Simulation summary

Task: estimate the DFT-PBE result for beta-Y2Si2O7 [C2/m, no. 12] ((100)-plane biaxial strain: -3%).
Answer: calculated direct gap E_g,dir 4.887 eV

Q: What does GFN1-xTB (tight binding) give for rhombohedral Ge5Si9 [R3m, no. 160] ((10-10)-plane biaxial strain: +1%)?
A: The calculated direct gap E_g,dir is 0.938 eV.

Task: estimate the r²SCANh result for triclinic ScInSiGeO7 [P1, no. 1] ((001)-plane biaxial strain: +2.4%).
Answer: calculated direct gap E_g,dir 4.750 eV

Q: What does HSE06@PBE give for monoclinic AgAu3S2 [C2/m, no. 12]?
A: The calculated direct gap E_g,dir is 1.241 eV.

Q: What does DFT-r2SCAN give for BaCaLaAsO6 [F-43m]?
A: The calculated direct gap E_g,dir is 4.187 eV.

Task: estimate the DFT (LDA) result for corundum-type In2O3 [R-3c] (+2% biaxial strain in the (0001) plane).
Answer: calculated direct gap E_g,dir 0.979 eV
Measurements on unstrained In2O3 (Ia-3) find an optical gap of 3.7 eV (roughly, the onset of strong absorption, above a weak onset, at an unstated temperature).

Task: estimate the B3LYP result for α-quartz-type BPO4.
Answer: calculated direct gap E_g,dir 9.460 eV

Q: What does mBJ give for tetragonal Na3Ca2Cl7 [I4/mmm, no. 139]?
A: The calculated direct gap E_g,dir is 6.521 eV.

Task: estimate the GW (G₀W₀@PBEsol) result for diamond (C) (ε = -3% along [001], all other strain components zero).
Answer: calculated direct gap E_g,dir 6.844 eV
Measurements on unstrained C (diamond, Fd-3m) find a smallest direct gap of 7.3 eV (298 K).

Task: estimate the GW (G₀W₀@PBE) result for monoclinic YScIn2N4 [P2/m, no. 10].
Answer: calculated direct gap E_g,dir 2.965 eV

Q: What does DFT-HSE06 give for Hg2Mg3S4Se [R3m]?
A: The calculated direct gap E_g,dir is 1.117 eV.

Task: estimate the DFT-PBE result for ZrGe3O8 [C222] (on the lattice of ZrTi3O8).
Answer: calculated direct gap E_g,dir 1.909 eV

Task: estimate the DFT-HSE06 result for rhombohedral Ba2SrWO6 [R-3, no. 148] (ε = +1% along [0001], all other strain components zero).
Answer: calculated direct gap E_g,dir 4.435 eV

Task: estimate the HSEsol result for BaSrO2 [R-3m] (-4.5% biaxial strain in the (0001) plane).
Answer: calculated direct gap E_g,dir 3.754 eV

Q: What does PBE0@PBE give for CaMg2Sb2 [P-3m1] (+2.4% uniaxial strain along [1-100])?
A: The calculated direct gap E_g,dir is 2.398 eV.

Q: What does DFT-PBEsol give for monoclinic Hf2ZrGeSi2N8 [C2, no. 5]?
A: The calculated direct gap E_g,dir is 1.784 eV.

Task: estimate the RPBE+D3 result for rhombohedral InBN2 [R3, no. 146] (P = 10 GPa) (remark: doubtful: the gap is so narrow that the bands may be crossed or inverted).
Answer: calculated direct gap E_g,dir 0.223 eV

Q: What does HSE06@PBE give for monoclinic ordered Mg0.25Zn0.75O [Cm, no. 8] (shear strain of +3.6% between the [010] and [100] directions)?
A: The calculated direct gap E_g,dir is 3.076 eV.
Experimentally, Mg0.25Zn0.75O (alloy, P63mc) has a band gap of 3.83 eV (film, optical absorption).

Task: estimate the HSEsol result for 6H-Ba4Ta2O9 [P6_3/m, no. 176] ((0001)-plane biaxial strain: -2.4%).
Answer: calculated direct gap E_g,dir 5.597 eV

Q: What does LDA (VWN) give for spinel CdIn2O4 [Fd-3m] (-3% biaxial strain in the (110) plane, other dimensions held)?
A: The calculated direct gap E_g,dir is 1.056 eV.

Task: estimate the DFT-HSE06 result for tetragonal TiWO5 [I4mm, no. 107] (P = 6 GPa).
Answer: calculated direct gap E_g,dir 2.120 eV

Task: estimate the DFT-PBE result for BaSrCa2Sn2 [Pmn21].
Answer: calculated direct gap E_g,dir 0.309 eV

Q: What does DFT-r2SCAN give for monoclinic SiPS3 [Pc, no. 7]?
A: The calculated direct gap E_g,dir is 1.892 eV.

Q: What does PW91 give for rhombohedral CaB2PtO6 [R-3, no. 148] ((10-10)-plane biaxial strain: +0.5%)?
A: The calculated direct gap E_g,dir is 2.317 eV.

Task: estimate the DFT-HSE06 result for trigonal Ge2SbGaS5 [P3m1, no. 156].
Answer: calculated direct gap E_g,dir 0.827 eV

Task: estimate the DFT-PBEsol result for orthorhombic MgSiAs2 [Pna2_1, no. 33] (using the MgSiP2 cell parameters).
Answer: calculated direct gap E_g,dir 1.424 eV
In experiments on unstrained MgSiAs2 (I-42d), the band gap is 1.83 eV.

Q: What does DFT-r2SCAN give for PbCdTe2 [Pmn21]?
A: The calculated direct gap E_g,dir is 0.771 eV.

Task: estimate the HSEsol result for a sheet of GeSe.
Answer: calculated direct gap E_g,dir 3.246 eV

Task: estimate the DFT-PBE result for K2Na2OI2 [I4/mmm].
Answer: calculated direct gap E_g,dir 1.298 eV

Task: estimate the B3LYP result for trigonal ordered In0.5Ga0.25Sc0.25N [P3m1, no. 156].
Answer: calculated direct gap E_g,dir 2.408 eV

Q: What does DFT-HSE06 give for an atomically thin sheet of TiS2?
A: The calculated direct gap E_g,dir is 1.087 eV.

Task: estimate the DFT-PBEsol result for rhombohedral SrAl2TiO6 [R32, no. 155] (P = 2.5 GPa).
Answer: calculated direct gap E_g,dir 2.012 eV